DFT results

1. hexagonal CuAgEu₂Sb₂ (space group P6̄m2, No. 187): SCAN (remark: doubtful) N(E) within ~0.2 eV of EF 0.529 states/eV per atom, spin polarization near EF 97.16 %
2. tetragonal CuAuZr₂Si₄ (space group P4̄m2, No. 115): DFT (PBEsol) N(E) within ~0.2 eV of EF 0.424 states/eV per atom
3. trigonal Ga₂InN₃ (space group P3m1, No. 156): HSE06@PBE calculated smallest valence-to-conduction band gap at the same k-point 1.366 eV
4. quartz (SiO₂) (space group P3₁21, No. 152): PBE+D3(BJ) (remark: doubtful) hole effective mass mh* harmonically averaged over directions 3.125 m0
5. monoclinic Lu₂C₂O₇ (space group C2/m, No. 12): DFT (PBEsol) cell volume per atom 10.3 Å³ per atom
6. fluorite-type Ga₂Au: LAK cell volume per atom 20.0 Å³ per atom; vs experiment: volume 18.57 Å³/atom (diffraction)
7. cubic CdAu₃ (space group Pm3̄m, No. 221), P = 6 GPa: DFT (PBE) (remark: without LO-TO splitting) top zone-centre optical mode 150 cm^-1
8. tetragonal LiNaI₆O₁₆ (space group P4̄, No. 81), (100)-plane biaxial strain: -0.8%: r2SCAN+D3(BJ)-ATM (remark: doubtful: the cells may differ in a second way, such as a distortion that only some of them made, so their differences needn't come from the stated change) electron band mass 1.32 m0
9. rock-salt NaCl (space group Fm-3m), on the lattice of AgCl: HSE06 hybrid DFT calculated band-gap energy 6.96 eV; vs experiment: unstrained NaCl (Fm-3m): band gap 9.0 eV
10. trigonal MgCd₂Se₃ (space group P3m1, No. 156), [11̄00] axis strained uniaxially by +4.5%: DFT (PBE) cell volume per atom 28.9 Å³ per atom
11. orthorhombic NbTi₃ (space group Imm2, No. 44): DFT (PBE) calculated band-gap energy 0.00 eV; vs experiment: NbTi3 (phase not stated): band gap 0 eV (a metal, no gap)
12. SnSiGe2 (space group Pmm2), -3% biaxial strain in the (010) plane: r2SCAN meta-GGA strain energy Es 22.35 meV/atom, avg. in-plane stress (+ = tension) -4.791 GPa
13. hexagonal CrSi (space group P6₃/mmc, No. 194), ↑↓↑↓ spin stacking of (0001) planes: DFT (PBE) a 4.145 angstrom, length of lattice vector c 4.597 angstrom, crystal density 3.889 g/cm^3, mean NN distance 2.299 angstrom; vs experiment: CrSi (cubic, P213): density 5.43 g/cm³ (theoretical density)
14. trigonal LuYO₃ (space group P3m1, No. 156), (0001)-plane biaxial strain: +1.5%: LAK hole effective mass mh* harmonically averaged over directions 0.973 m0, strain energy Es 5.046 meV/atom, avg. in-plane stress (+ = tension) 4.123 GPa
15. VSiCSn, free-standing 2D crystal: RPBE (remark: not the ground state) N(E) within ~0.2 eV of EF 0.805 states/eV per atom, spin polarization near EF 41.36 %, largest single-site spin moment (m_max) 3.622 μB
16. cubic PdNi₃ (space group Fm3̄m, No. 225), P = 4 GPa: r2SCAN meta-GGA (remark: doubtful) avg. Fermi velocity vF 3.530 10⁵ m/s
17. InGa5As5Sb (space group P3m1), on the lattice of InGa5P5Sb: HSE06 hybrid DFT calculated band-gap energy 0.83 eV
18. WN (space group F-43m): DFT (PBE) N(E) within ~0.2 eV of EF 0.947 states/eV per atom, avg. Fermi velocity vF 4.701 10⁵ m/s, relative energy vs. the wurtzite polymorph 281.6 meV/atom
19. L12 MnNi₃, biaxially strained by +1% in the (111) plane, cell otherwise fixed: MEAM (force field) strain energy Es 2.798 meV/atom, avg. in-plane stress (+ = tension) 3.862 GPa
20. Mg3FeTe4 (space group P-4m2), +3.6% biaxial strain in the (110) plane, other dimensions held: DFT-LDA mean NN distance 2.734 angstrom, shortest Te–neighbor distance in the first coordination shell 2.597 angstrom, longest Te bond length in the first coordination shell 2.837 angstrom
21. Fe6Co5Ni (space group Cmmm): EAM (force field) (remark: without LO-TO splitting) top zone-centre optical mode 319 cm^-1
22. monoclinic Ni₂AuCoSi₄ (space group Pm, No. 6), (001)-plane biaxial strain: -2%: DFT (PBEsol) N(E) within ~0.2 eV of EF 0.319 states/eV per atom, avg. in-plane stress (+ = tension) -5.899 GPa
23. rhombohedral Li₉P₂N (space group R3̄m, No. 166), (101̄0)-plane biaxial strain: -3%: DFT (PBEsol) lowest optical phonon frequency at Γ (imaginary shown as negative) -116.0 cm^-1, ⟨ε∞⟩ 5.779, static refractive index n(0) averaged over directions 2.404
24. VSnS4, sheet, +2% biaxial strain in its plane: PET-OMat-S (machine-learned potential) strain energy Es 7.235 meV/atom, avg. in-plane σ2D (tension > 0) 1.526 N/m
25. rhombohedral ordered ZrSi₁.₅Ge₂.₅ (space group R3m, No. 160): r2SCAN+rVV10 (remark: doubtful: it includes the strain energy of another functional's geometry) formation energy from the elements 0.15 eV/atom
26. double perovskite AgCs₂SbBr₆ (space group Fm3̄m, No. 225): r2SCAN meta-GGA bulk modulus K 26 GPa
27. Co2ScSi2 (space group I4/mmm): MACE-MPA-0 (machine-learned potential) cell volume per atom 13.7 Å³ per atom
28. orthorhombic PdLi₂O₂ (space group Immm, No. 71), -2.25% axial strain along [010] at fixed cross-section: PBE0@PBE calculated band-gap energy 3.86 eV
29. orthorhombic PdPt₈Fe₇ (space group Cmmm, No. 65): SevenNet-0 (machine-learned potential) GH 53.39 GPa, modulus of elasticity (Hill average) 144.9 GPa, νH 0.357, polycrystalline P-wave velocity 3.971 km/s, speed of sound (shear waves, polycrystal) 1.873 km/s, θD from elastic constants 260.1 K
30. monoclinic VTa₃Se₁₀ (space group Cm, No. 8): DFT (PBEsol) cell volume per atom 28.1 Å³ per atom
31. SrCdF4 (space group P4/mmm), on the lattice of SrPbF4: HSE06@PBE calculated band-gap energy 5.65 eV
32. CsCl-type MoTa, (111)-plane biaxial strain: +0.5%: vdW-DF-cx cell volume per atom 16.5 Å³ per atom